DFT results

KNi2Sb2P2 [Immm], +1.5% shear strain between [010] and [001] by PBEsol => theoretical electronic band gap 0.0 eV
Mg6Cd2Zn4Te3Se9 [Pm], on the lattice of Mg6Cd2Zn4Te3S9 by PBE0 => theoretical electronic band gap 1.9 eV
KSbTe₂ [No. 160], at the lattice parameters of RbSbTe₂ by PBE0 => theoretical electronic band gap 1.7 eV
FePSe [No. 14], +1.5% strain applied along the [001] axis by vdW-DF-cx => theoretical electronic band gap 0.3 eV
iridium pernitride (IrN₂) [No. 58] by PBEsol => theoretical electronic band gap 0.0 eV
V₂Ir₅Mn [No. 38], at the lattice parameters of Ta₂Ir₅Mn by PBEsol => theoretical electronic band gap 0.0 eV
HoCo₃B₂ [No. 191] by PBEsol => theoretical electronic band gap 0.0 eV
PbCl₂F [No. 139] by HSE06 => theoretical electronic band gap 1.6 eV
BaAg₂SiSe₂Te₂ [No. 42], +3% strain applied along the [001] axis by SOGGA => theoretical electronic band gap 0.3 eV
ordered Zn₀.₅Hg₀.₅S₀.₂₅Se₀.₇₅ [No. 160] by HSE06 => theoretical electronic band gap 0.7 eV
Mg2InVO6 [R3] by DSH => theoretical electronic band gap 4.2 eV
Mg4Pt2Ag [R-3m], -1.6% biaxial strain in the (0001) plane by r2SCAN => theoretical electronic band gap 0.0 eV
Mg2RuH6 [Fm-3m], -2% uniaxial strain along [111] by vdW-DF3-opt1 => theoretical electronic band gap 3.1 eV
C13H10N4Se5 [C2] by HLE16 (remark: doubtful: the cells may differ in a second way, such as a distortion that only some of them made, so their differences needn't come from the stated change) => theoretical electronic band gap 0.8 eV
4H-SiC [P63mc] by DD-r²SCANH => theoretical electronic band gap 3.4 eV; vs experiment: band gap = 3.26 eV (4H, below 5 K)
YPt₇ [No. 225] by MN12-SX => theoretical electronic band gap 0.0 eV
Ruddlesden-Popper strontium orthostannate [No. 139], at p = 3 GPa by vdW-DF-cx => theoretical electronic band gap 3.0 eV; vs experiment: Sr2SnO4 (Cmce) at ambient pressure: optical gap = 4.6 eV (roughly, at an unstated temperature, by optical absorption)
β-MoNi₄, uniaxial [110] strain of +1.5%, laterally clamped by PBEsol => theoretical electronic band gap 0.0 eV; vs experiment: unstrained MoNi4 (I4/m): band gap = 0 eV (metallic, no gap)
C6H8N10O10 [P-1], +1.6% biaxial strain in the (010) plane by B3PW91 => theoretical electronic band gap 3.9 eV
SrNiBr₆ [No. 148] by HSE06 => theoretical electronic band gap 1.3 eV
C1b NiMnSb, +1.5% (001) biaxial strain by LDA => theoretical electronic band gap 0.0 eV; vs experiment: unstrained NiMnSb (C1_b half-Heusler, F-43m): band gap = 0 eV (metallic, no gap)
HfTaS₂Se₂ [No. 164] by HSE06 => theoretical electronic band gap 0.0 eV
In2AsSb [Ima2] by HSE06 => theoretical electronic band gap 0.0 eV; vs experiment: InAs0.50Sb0.50 (alloy, zinc blende, F-43m): band gap = 0.11 eV (film, 5 K, magneto-infrared transmission)
MgCdScN [P2/m] by LDA => theoretical electronic band gap 0.0 eV
sodium hexafluoroaluminate (Na₃AlF₆) [No. 139] by evGW0@PBEsol => theoretical electronic band gap 10.2 eV
Y₃Co₂Pb₃ [No. 12] by MS1 => theoretical electronic band gap 0.0 eV
Zr₅N₄ [No. 166], at p = 5 GPa by PBEsol => theoretical electronic band gap 0.0 eV
CrCo₂PtN [No. 123] by M06-SX => theoretical electronic band gap 0.0 eV
HgMg4O5 [I4/mmm] by r2SCAN => theoretical electronic band gap 0.0 eV
LiNiC₂O₆ [No. 148] by HSEsol (remark: doubtful: the run may have ended in a false, metastable or unconverged electronic or spin state) => theoretical electronic band gap 0.0 eV
TiMo₂ [No. 227] by vdW-DF-C09 => theoretical electronic band gap 0.0 eV
A15 V3Ga [Pm-3n], spins ferromagnetic by LDA => theoretical electronic band gap 0.0 eV; vs experiment: V3Ga (β, Cr3Si type, Pm-3n): band gap = 0 eV (a metal, no gap)